{"compound": "monoclinic InGaO3", "space_group": "Cm", "experimental value": "InGaO3 (P63/mmc): volume 11.42 Å³/atom (diffraction)", "method": "GGA-PBEsol", "volume [Å³ per atom]": 12}
{"compound": "orthorhombic MgZnHgTe3", "space_group": "Imm2", "system": "under biaxial strain of +1% in the (001) plane", "method": "r²SCAN", "volume [Å³ per atom]": 33}
{"compound": "trigonal lithium niobate", "experimental value": "volume 10.62 Å³/atom (300 K, diffraction)", "method": "GGA-PBEsol", "volume [Å³ per atom]": 11}
{"compound": "monoclinic In3Al3As2Sb4", "space_group": "Cm", "system": "+2.25% [001] uniaxial strain", "method": "SevenNet-0 (machine-learned potential)", "volume [Å³ per atom]": 31}
{"compound": "tetragonal MnCo3", "space_group": "P4/mmm", "method": "MEAM (force field)", "volume [Å³ per atom]": 11}
{"compound": "monoclinic Zr4VCr2N7", "space_group": "C2/m", "method": "MACE-MPA-0 (machine-learned potential)", "volume [Å³ per atom]": 11}
{"compound": "Hf2Zr2S3Se5", "space_group": "P3m1", "system": "+2% biaxial strain in the (0001) plane", "method": "MACE-MPA-0+D3(BJ) (machine-learned potential)", "volume [Å³ per atom]": 24}
{"compound": "orthorhombic CsMnAlF6", "space_group": "Imma", "method": "PBE+U", "volume [Å³ per atom]": 16}
{"compound": "cryolite-type sodium yttrium chloride", "experimental value": "volume 25.23 Å³/atom (293 K, diffraction)", "method": "r²SCAN", "volume [Å³ per atom]": 25}
{"compound": "CrFeB2", "space_group": "I41md", "system": "-1% uniaxial strain along [110]", "method": "GGA-PBE", "volume [Å³ per atom]": 8}
{"compound": "hexagonal HgZnSe2", "space_group": "P6_3mc", "method": "Stillinger-Weber (force field)", "volume [Å³ per atom]": 25}
{"compound": "tetragonal BST50", "space_group": "P4/mmm", "method": "PET-OMat-S (machine-learned potential)", "remark": "doubtful: the cells may differ in a second way, such as a distortion that only some of them made, so their differences needn't come from the stated change", "volume [Å³ per atom]": 13}
{"compound": "Si3C5", "space_group": "P-43m", "method": "PET-OMAD-S (machine-learned potential)", "volume [Å³ per atom]": 9}
{"compound": "tetragonal GeBiSbSe4", "space_group": "I-4m2", "method": "LDA", "volume [Å³ per atom]": 26}
{"compound": "rutile titanium dioxide", "space_group": "P4_2/mnm", "system": "under biaxial strain of -3% in the (100) plane", "experimental value": "unstrained TiO2 (P42/mnm): volume 10.41 Å³/atom (diffraction)", "method": "PET-MAD-S 1.6 (machine-learned potential)", "volume [Å³ per atom]": 10}
{"compound": "trigonal SrAs2O6", "space_group": "P-31m", "system": "pressurized to 4 GPa", "method": "PET-OMat-S (machine-learned potential)", "volume [Å³ per atom]": 13}